DFT results

Experiment gives GaAl2N3 (alloy, P63mc) a band gap of 4.87 eV (film, optical transmittance and reflectance). GaAl$_2$N$_3$ (No. 129) was studied in DD-r2SCANH, where its computed direct band gap equals 4.364 eV.

Within MN15-L, Sn$_2$PtSe$_6$ (No. 162) ((0001)-plane biaxial strain: +1.5%, cell clamped out of plane) is found to have a computed direct band gap of 1.361 eV.

Na$_2$ZnSiSe$_4$ (No. 121) was studied in GGA-PBEsol, where its computed direct band gap equals 1.915 eV.

BiSbOS$_2$ (No. 129) was studied in HSE06+D3(BJ), where its computed direct band gap equals 0.539 eV.

Within DD-PBE0+SOC, CaTeO4 (P2/c) (on the lattice of CaWO4) is found to have a computed direct band gap of 5.048 eV.

As measured, LuVO4 (I41/amd) has a band gap of 3.79 eV (normal-incidence reflectance maximum). Within HSE, LuVO$_4$ (No. 13) is found to have a computed direct band gap of 3.532 eV.

NaLiAu2Pb2Te4 (P2) (-1% uniaxial strain along [100]) was studied in DD-r2SCANH, where its computed direct band gap equals 2.166 eV.

Ca$_2$Zn$_4$S$_5$Se (No. 156) was studied in PBEsol+U, where its computed direct band gap equals 1.411 eV.